r²SCAN+rVV10 gives Tl2Te2O5 (P21/c) an atomic volume of 17.9 Å³ per atom.

r2SCAN gives gamma-calcium metaphosphate (Cc) an atomic volume of 13.1 Å³ per atom. In experiments on CaP2O6 (Cc), the volume is 13.07 Å³/atom (296 K, diffraction).

r2SCAN gives MgMnRu2 (P4/mmm) an atomic volume of 14.1 Å³ per atom.

r2SCAN predicts that CaNiIr2Al4 (R-3m) has an atomic volume of 16.6 Å³ per atom.

r²SCAN+rVV10 gives Li2H4TeO6 (C2/c) an atomic volume of 8.2 Å³ per atom.

r²SCAN+U+rVV10 predicts that NiRe2O8·4H2O (P-1) has an atomic volume of 10.8 Å³ per atom. Measurements on NiRe2O8·4H2O (P-1) find a volume of 11.75 Å³/atom (diffraction).

r²SCAN+U predicts that Ba2YbUO6 (P-1) has an atomic volume of 16.2 Å³ per atom.

r2SCAN predicts that Cs3In(SO4)3 (R3c) has an atomic volume of 18.2 Å³ per atom.

r2SCAN gives Ba2EuAlO5 (P2_1) an atomic volume of 16.3 Å³ per atom.

r²SCAN+rVV10 predicts that K2NpBr2Cl4 (C2/m) has an atomic volume of 31.2 Å³ per atom.

r2SCAN predicts that Na2CuSiS4 (I-4) has an atomic volume of 20.5 Å³ per atom.

r2SCAN predicts that ordered Sn0.25Ge0.25Si0.5 (I-42d) has an atomic volume of 24.1 Å³ per atom.

r2SCAN gives La2MgAl7 (P-4m2) an atomic volume of 21.8 Å³ per atom.

r²SCAN+U gives V9O22 (P2_1) an atomic volume of 12.1 Å³ per atom.

r2SCAN predicts that BaMgAl (I4/mmm) has an atomic volume of 32.0 Å³ per atom.

r2SCAN predicts that ScCrCo2Sb2 (Pmn2_1) has an atomic volume of 17.8 Å³ per atom.

r²SCAN+rVV10 gives K2PbSeS (P21/m) an atomic volume of 35.4 Å³ per atom.

r²SCAN+rVV10 gives RbPrSeS (R3m) an atomic volume of 31.1 Å³ per atom.

r²SCAN+rVV10 predicts that ordered Cs0.25Na0.5Li0.25Cl (Cmcm) has an atomic volume of 25.2 Å³ per atom.

r2SCAN gives LiIn2AsO6 (R3) an atomic volume of 11.1 Å³ per atom.

r2SCAN gives Zr6Sn2C (Fm-3m) an atomic volume of 20.5 Å³ per atom.

r2SCAN predicts that AgCu3Se2 (C2/m) has an atomic volume of 17.3 Å³ per atom.

r2SCAN predicts that Ca6Pd2O (P2_1/c) has an atomic volume of 26.0 Å³ per atom.

r2SCAN predicts that ZrNb2Ge (Cmcm) has an atomic volume of 18.5 Å³ per atom.

r2SCAN predicts that FrGeF5 (Imma) has an atomic volume of 19.1 Å³ per atom.

r2SCAN gives Co3AlSi5 (C2/c) an atomic volume of 12.9 Å³ per atom.

r2SCAN predicts that Sr2RhH7 (C2/c) has an atomic volume of 12.0 Å³ per atom.

r2SCAN predicts that Pd3AuIn (Cmcm) has an atomic volume of 16.8 Å³ per atom.

r²SCAN+U gives MnFe(PO4)2 (Pmc21) an atomic volume of 11.4 Å³ per atom.

r2SCAN gives Ti2NbPtN (P4/mmm) an atomic volume of 14.1 Å³ per atom.

r²SCAN+rVV10 gives CsKAuP (P21/m) an atomic volume of 30.7 Å³ per atom.

r²SCAN+rVV10 gives Ba5VN5 (C2/m) an atomic volume of 24.9 Å³ per atom.